Computed values

Task: estimate the PBEsol result for the (11-20) face of lithium niobate-type zinc metagermanate (thickness t = 10.1 Å).
Answer: surface energy 1.21 J/m2

Q: What does PBE give for the (001) face of ruthenium rhodium oxide (RuRhO4) (space group #14) (thickness t = 10.3 Å)?
A: The work function is 5.42 eV.

Task: estimate the RPBE result for the (0001) face of corundum-type indium sulfide (thickness t = 5.9 Å) (remark: doubtful: it includes the strain energy of another functional's geometry).
Answer: surface energy 0.11 J/m2

Task: estimate the LAK result for an In-for-Ge substitution (In(Ge)) in HgCaGeSe3 (space group #174) (substituted fraction x = 1/6) (remark: doubtful: it includes the strain energy of another functional's geometry).
Answer: substitution energy -0.53 eV

Q: What does LDA give for the (110) surface of CsCl-type CsI (space group Pm-3m) (6.4 Å film) (remark: doubtful: it includes the strain energy of another functional's geometry)?
A: The surface energy is 0.20 J/m2.

Q: What does LDA give for a (001)-oriented film of intermetallic Ti2Zn (~11 Å thick, outermost Ti replaced by Hf)?
A: The calculated band gap is 0.00 eV.

Q: What does PBE give for a neutral Ga interstitial in GaNb4Se8 (space group F-43m) (26-atom cell, from the pure elements) (remark: doubtful: it includes the strain energy of another functional's geometry)?
A: The formation energy is 2.05 eV.

Q: What does LDA give for CsCl-type iron monoaluminide?
A: The density of states within about 0.2 eV of the Fermi level is 1.122 states/eV per atom, the mean Fermi velocity is 2.980 10⁵ m/s, the spin polarisation near the Fermi level is -77.38 % and the largest spin moment on one atom is 0.809 μB.
Experiment gives it an ordered moment of 0 μB (for Fe).

Q: What does PET-MAD-S 1.6 (machine-learned potential) give for SnCN2H5I2Br (space group Pm)?
A: The highest zone-centre vibration of the computed cell is 3567 cm⁻¹.

Task: estimate the GW (G₀W₀@PBE) result for rock-salt LiCl (space group Fm-3m).
Answer: calculated band gap 9.03 eV
Experimentally, it has a band gap of 9.4 eV (NaCl structure).

Q: What does LDA give for the (110) face of rock-salt magnesium oxide (thickness t = 4.5 Å)?
A: The electron affinity is 3.09 eV.
As measured, MgO (Fm-3m) has an electron affinity of 1 eV.

Task: estimate the PBE result for Ti4Al2CN (space group P-3m1).
Answer: density of states within about 0.2 eV of the Fermi level 0.456 states/eV per atom

Q: What does PBE+D4 give for the (110) face of barium copper indium hydride (BaCuInH6) (space group #216) (thickness t = 8.1 Å)?
A: The density of states within about 0.2 eV of the Fermi level is 0.191 states/eV per atom.

Q: What does PET-OMat-S (machine-learned potential) give for an Al-for-Mo substitution (Al(Mo)) (site 1 of 3) in niobium molybdenum sulfide (NbMo3S8) (space group #25) (substituted fraction x = 1/6) (remark: doubtful: it includes the strain energy of another functional's geometry)?
A: The substitution energy is 2.52 eV.

Task: estimate the PBE result for the (110) face of tungsten digermanide (WGe2) (space group #139) (thickness t = 9.4 Å).
Answer: calculated band gap 0.00 eV

Task: estimate the MACE-MPA-0 (machine-learned potential) result for vanadium tin platinum sulfide (VSn2PtS8) (space group #3) (remark: doubtful: it includes the strain energy of another functional's geometry).
Answer: formation energy -0.44 eV/atom

Q: What does HSE06@PBE give for the (11-20) surface of AlInN2 (space group R3m) (6.6 Å film)?
A: The electron affinity is 4.07 eV.

Q: What does HSE03 give for Ga4SbAs3 (space group #215)?
A: The calculated band gap is 0.66 eV.
As measured, GaAs0.75Sb0.25 (alloy, F-43m) has a band gap of 1.08 eV (film, 300 K, photoemission).

Task: estimate the PBEsol result for neutral antisite Pt on the Co sublattice (Pt(Co)) in CoPtO2 delafossite (28-site supercell, all Δμ = 0 relative to the elemental phases).
Answer: formation energy 3.56 eV

Q: What does PBEsol give for Ti substituting for Y in rock-salt YSb (space group Fm-3m) (1 in 16)?
A: The lattice constant a is 6.083 Å, the mean distance from the doped site to its 6 nearest neighbours is 2.905 Å and the change in volume per atom is -1.788 %.

Q: What does r2SCAN0 give for CoSb3 (space group Im-3)?
A: The calculated widest gap near the Fermi level is 1.633 eV and the calculated gap between filled and empty levels is 1.633 eV.
In experiments on CoSb3 (Im-3), the band gap is 0.23 eV (skutterudite).

Task: estimate the LDA result for a neutral missing Cl atom (v(Cl)) in CdI2-type magnesium chloride (biaxially strained by +1% in the (0001) plane, supercell of 72 atoms, magnesium-rich) (remark: doubtful: it includes the strain energy of another functional's geometry).
Answer: formation energy 2.03 eV

Task: estimate the PET-OMat-S+D3(BJ) (machine-learned potential) result for indium gallium sulfide (InGaS2) (space group #160).
Answer: volume 23.7 Å³/atom

Q: What does PBE+D4 give for the (11-20) face of greenockite (cadmium sulfide) (thickness t = 8.4 Å)?
A: The electron affinity is 4.28 eV.
In the lab, CdS (P63mc) shows an electron affinity of 4.8 eV (single crystal, photoemission).

Task: estimate the LDA result for the (10-10) face of magnesium platinum silicide (Mg2PtSi) (space group #194) (thickness t = 7.4 Å) (remark: doubtful).
Answer: density of states within about 0.2 eV of the Fermi level 0.454 states/eV per atom

Q: What does PBEsol+D3(BJ) give for the (11-20) surface of HgZnS2 (space group P3m1) (7.9 Å film) (remark: doubtful: it includes the strain energy of another functional's geometry)?
A: The surface energy is 0.50 J/m2.

Q: What does PW91 give for the (010) face of indium gallium aluminum arsenide (In2GaAl2As5) (space group #8) (thickness t = 8.3 Å)?
A: The electron affinity is 3.89 eV.

Q: What does PBE give for the (001) face of lanthanum dodecaboride (LaB12) (space group #225) (thickness t = 3.8 Å)?
A: The calculated band gap is 0.00 eV.

Q: What does PBE+D3(BJ) give for a neutral missing O atom (v(O)) (site 2 of 3) in Sn3GeO8 (space group #65) (24-site supercell, all Δμ = 0 relative to the elemental phases) (remark: doubtful: it includes the strain energy of another functional's geometry)?
A: The formation energy is 3.47 eV.

Q: What does PBE+D3 give for a Cd-for-Au substitution (Cd(Au)) in P-gold(I) bromide (12.5% Cd-doped, under +1.2% (001) epitaxial strain) (remark: doubtful)?
A: The net spin moment of the cell is 0.112 μB and the largest spin moment on one atom is 0.057 μB.

Q: What does PBEsol give for a neutral missing C atom (v(C)) in Zr2ScCN2 (space group #156) (24-site supercell, all Δμ = 0 relative to the elemental phases)?
A: The formation energy is 1.23 eV.

Q: What does PBE+D3 give for the (010) surface of Si3GeC2 (space group Cc) (10.1 Å film) (remark: doubtful: so small a gap may close between the k-points)?
A: The calculated band gap is 0.02 eV.